Simulation summary

Formula  Symmetry  System  Theory  Remark  Result  experiment
zirconium nitride bromide (ZrNBr)  -  sheet, -1% in-plane biaxial strain  DFT (LDA)  -  ⟨dNN⟩ 2.312 angstrom; thickness between the outermost atoms 5.931 angstrom; shortest bond length from Br to its first coordination sphere 2.720 angstrom; d_max from Br to its first coordination shell 2.720 angstrom  -
ordered Cd0.5Zn0.5O  Cm  -  DFT (r2SCAN)  -  shortest bond length from Cd to its first coordination sphere 2.163 angstrom; d_max from Cd to its first coordination shell 2.236 angstrom  -
TlInSeTe  Ima2  +2% biaxial strain in the (010) plane, other dimensions held  DFT (PBEsol)  -  direction-averaged hole mass mh (harmonic mean) 0.357 m_e; energy difference ΔE with respect to the unstrained lattice 4.174 meV per atom; mean in-plane normal stress in the tension-positive convention 1.283 GPa  -
MnSn  P2_13  -  rev-vdW-DF2  -  formation energy per atom 0.15 eV/atom  -
ordered Na0.5Li0.5Au  P4/mmm  at a pressure of 2 GPa  DFT (PBEsol)  -  ρ 10.89 g/cm³; average nearest-neighbor distance at the 12-coordinate Na site 2.968 angstrom  -
Co3PdGeSi3  Pm  -  MACE-MPA-0 (machine-learned potential)  without LO-TO splitting  highest phonon wavenumber at q = 0 (without LO–TO splitting) 373 1/cm  -
Se  P3121  -1% uniaxial strain along [0001]  r2SCAN+D3(BJ)  -  computed Eg^dir 0.828 eV  unstrained Se (P3221): smallest direct gap 1.95 eV (at an unstated temperature)
TaVO5  Pm  at a pressure of 6 GPa  DFT (LDA)  -  computed Eg^dir 1.256 eV  -
PdRuSi2  P2_1/m  under biaxial strain of +1% in the (001) plane  DFT (PBE)  -  energy difference ΔE with respect to the unstrained lattice 2.516 meV per atom; mean in-plane normal stress in the tension-positive convention 2.868 GPa  -
IrPdNi2Si4  Pm  -  PET-OMat-S (machine-learned potential)  -  formation energy per atom -0.53 eV/atom  -
Ge5Si  Imm2  +0.75% biaxial strain in the (001) plane  DFT (PBEsol)  doubtful: the gap is so narrow that the bands may be inverted  CBM effective mass 0.11 m_e  -
ordered W0.25Mo0.75N  P6_3mc  -  PET-MAD-S 1.6 (machine-learned potential)  -  atomic volume 10.1 Å3/atom  -
Al  Fm-3m  -  revPBE  -  atomic volume 16.7 Å3/atom  volume 16.60 Å³/atom (diffraction)
ordered Cd0.5Zn0.5Te  P-4m2  under biaxial strain of -2.4% in the (110) plane  PBE0@PBE  -  computed Eg^dir 2.389 eV  -
ordered Zn0.5Hg0.5Se0.5Te0.5  Pmm2  -  DFT (PBE)  -  atomic volume 30.0 Å3/atom  -
bcc elemental chromium  -  -  DFT (PBE)  doubtful  atomic volume 11.5 Å3/atom  volume 11.99 Å³/atom (diffraction)
ordered SnS0.5Se0.5  P4/mmm  -1.6% [100] uniaxial strain  DFT (PBE)  without LO-TO splitting  highest phonon wavenumber at q = 0 (without LO–TO splitting) 91 1/cm  -
AgAlTe2  I-42d  +1.5% biaxial strain in the (001) plane  SCAN  -  direction-averaged hole mass mh (harmonic mean) 0.290 m_e  -
cubic double perovskite barium magnesium tungstate  -  -3% [001] uniaxial strain  DFT (PBE)  without LO-TO splitting  highest phonon wavenumber at q = 0 (without LO–TO splitting) 798 1/cm  unstrained Ba2MgWO6 (Fm-3m): highest zone-centre phonon 812 cm⁻¹ (powder, Raman)
Na2ThF6  P-62m  -  SevenNet-0 (machine-learned potential)  -  isotropic shear modulus μ (Hill approximation) 20.61 GPa; modulus of elasticity (Hill average) 54.37 GPa; C11 66.96 GPa; C12 41.27 GPa; C13 28.01 GPa; C33 132.1 GPa  -
tetrataenite (NiFe)  -  initial symmetry P4/mmm  PET-OMat-S (machine-learned potential)  -  energy per atom referenced to the CsCl-type structure -143.9 meV per atom  -
h-MgO  P63/mmc  -  PET-MAD-S 1.6+D3(BJ) (machine-learned potential)  -  atomic volume 10.9 Å3/atom  MgO (Fm-3m): volume 9.33 Å³/atom (diffraction)
ordered Hf0.5Zr0.5O2  Cmmm  +1.5% (001) biaxial strain, out-of-plane dimension fixed  DFT (PBE)  -  softest optical mode frequency at q = 0 (negative if unstable) 103.0 1/cm; mean high-frequency relative permittivity 4.861; orientationally averaged refractive index in the long-wavelength limit 2.205  -
K2HgF4  I4/mmm  -  DFT (PBEsol)  -  direction-averaged hole mass mh (harmonic mean) 0.845 m_e  -
AgIn  P4/mmm  under biaxial strain of +1.2% in the (001) plane  DFT (LDA)  without LO-TO splitting  highest phonon wavenumber at q = 0 (without LO–TO splitting) 129 1/cm  -
Sc2AlN3  P-3m1  P3m1-ordered, unlike-pair fraction 33%  MACE-MPA-0 (machine-learned potential)  -  atomic volume 10.5 Å3/atom  -
Pt2NiCuAl4  Amm2  under +3% shear between [001] and [010]  DFT (PBE)  -  ⟨dNN⟩ 2.563 angstrom; shortest bond length from Pt to its first coordination sphere 2.597 angstrom; d_max from Pt to its first coordination shell 3.087 angstrom  -
yttrium sesquioxide (Y2O3)  R-3c  under biaxial strain of -0.8% in the (11-20) plane  DFT (PBE)  -  computed bandgap energy 4.47 eV  unstrained Y2O3 (Ia-3): band gap 5.6 eV (approximate value)
VFeP2S6  C2  under biaxial strain of -1% in the (001) plane  DFT (LDA)  -  largest atomic spin magnetic moment 2.906 Bohr magnetons  -
ordered Hf0.5Zr0.5Si2  F222  -  PET-OMat-S (machine-learned potential)  -  incompressibility 124 GPa  -
KMgBiH6  P3m1  -  DFT (PBEsol)  -  atomic volume 14.7 Å3/atom  -
L12 PdPt3  -  -  PET-OMat-S (machine-learned potential)  -  polycrystalline longitudinal elastic wave velocity vl 3.888 km/s; S-wave velocity of the polycrystalline material 1.500 km/s; ΘD (elastic) 203.1 K  -